Calculated properties

LiHf2RuBi2 [P4/mmm]
functional: DFT (r2SCAN)
formation energy per atom: -0.38 eV per atom

tetragonal Ga1 Mn2 Ni4 Sn1(113) [P4/mmm, #123]
functional: DFT (r2SCAN)
surface formation energy: 1.63 J m⁻²

trigonal Bi1 Hf1 La1 O6 [P312, #149]
functional: DFT (r2SCAN)
mass per unit volume: 7.58 g/cm³
decomposition energy ΔE<sub>d</sub> (compound minus competing phases): 73 meV per atom
energy of cohesion: 5.94 eV per atom

Zr3CTe [Cmcm]
functional: DFT (r2SCAN)
mass per unit volume: 7.28 g/cm³
decomposition energy ΔE<sub>d</sub> (compound minus competing phases): -20 meV per atom
energy of cohesion: 6.29 eV per atom
D(E<sub>F</sub>): 0.29 per eV per atom

tetragonal Cs2 O1 [I4/m, #87]
functional: r²SCAN+rVV10
magnetic moment: 0.00 μ_B/atom

Mn2Co8Ir10B [R-3m]
functional: DFT (r2SCAN)
maximum magnetic moment on an individual atom: 3.67 Bohr magnetons
spontaneous magnetization: 0.00 T
absolute DOS spin polarization at E<sub>F</sub>: 0.00 %
min(E<sub>non</sub>-FM) − E<sub>FM</sub>: -33 meV per magnetic atom

Ca11Al14O32 [C2]
functional: a fit to the RPA's screening (on r²SCAN's bands)
screening wavenumber: 1.31 Å⁻¹

monoclinic Nb1 Si2 Zr2 [C2/m, #12]
functional: DFT (r2SCAN)
formation energy per atom: -0.77 eV per atom

hexagonal B16 Mg7 Th1 [P6/mmm, #191]
functional: DFT (r2SCAN)
magnetic moment: 0.00 μ_B/atom

triclinic Ir1 Os1 P7 Si1(010) [P1, #1]
functional: DFT (r2SCAN)
remark: may be polar
surface formation energy: 1.54 J m⁻²

RhHg2 [P4/mmm]
functional: r²SCAN+rVV10
mass per unit volume: 13.37 g/cm³
decomposition energy ΔE<sub>d</sub> (compound minus competing phases): -1 meV per atom
energy of cohesion: 2.49 eV per atom
D(E<sub>F</sub>): 0.30 per eV per atom

monoclinic Al8 La3 O24 Y5 [Pm, #6]
functional: DFT (r2SCAN)
mass per unit volume: 5.78 g/cm³
decomposition energy ΔE<sub>d</sub> (compound minus competing phases): 24 meV per atom
energy of cohesion: 6.84 eV per atom

defect chalcopyrite CdAl<sub>2</sub>S<sub>4</sub>(110)
functional: DFT (r2SCAN)
surface formation energy: 0.72 J m⁻²

trigonal Mg1 N4 Ta2 Ti1 [P-3m1, #164], isolated O solute atom
functional: DFT (r2SCAN)
solution energy of O on the N site: -5.04 eV
solution energy of O on the N site at saturation: 0.57 eV
ΔV per O-for-N substitution: -0.6 Å³

cubic Bi1 K1 Se2 [Fd-3m, #227]
functional: r²SCAN+rVV10
mean atomic volume: 29.7 Å3/atom
lab value: Bi1 K1 Se2 (R-3m): volume = 30.22 Å³/atom (298 K, diffraction)

thortveitite-type In2Ge2O7 [C2/m]
functional: DFT (r2SCAN)
formation energy per atom: -1.82 eV per atom

triclinic Ag15 Cu1 Nb1 O48 Ta15 [P1, #1]
functional: r²SCANh
calculated band-gap energy: 1.77 eV

hexagonal GaTe [P6<sub>3</sub>/mmc, #194]
functional: G₀W₀@r²SCAN (with r²SCAN's spin-orbit coupling added)
calculated smallest direct gap from G0W0 with spin-orbit coupling: 1.65 eV
calculated offset of the smallest direct gap above the band gap in G0W0 with SOC: 0.59 eV

rhombohedral Ba1 Bi3 Na2 O13 Tc1 [R3, #146]
functional: vdW-DF-cx
mass per unit volume: 5.72 g/cm³
decomposition energy ΔE<sub>d</sub> (compound minus competing phases): 50 meV per atom

monoclinic Hf8 N1 [P2/m, #10]
functional: DFT (r2SCAN)
mass per unit volume: 13.18 g/cm³
decomposition energy ΔE<sub>d</sub> (compound minus competing phases): 12 meV per atom
energy of cohesion: 6.65 eV per atom
D(E<sub>F</sub>): 0.50 per eV per atom

MnPt2Cu [P4/mmm]
functional: DFT (r2SCAN)
formation energy per atom: -0.49 eV per atom

half-Heusler NbRuSb
functional: r²SCAN+rVV10
mean atomic volume: 19.3 Å3/atom

orthorhombic In1 Se1(100) [Pnnm, #58]
functional: DFT (r2SCAN)
remark: perhaps lowered by a distortion
surface formation energy: 0.36 J m⁻²

monoclinic Cu3 Na1 O6 Sn2 [C2/m, #12]
functional: the study of doping limits (r²SCAN, against HSE06's band edges)
E<sub>pin</sub>(p-type) − E<sub>VBM</sub>: -0.31 eV
E<sub>CBM</sub> − E<sub>pin</sub> for n-type doping: -0.14 eV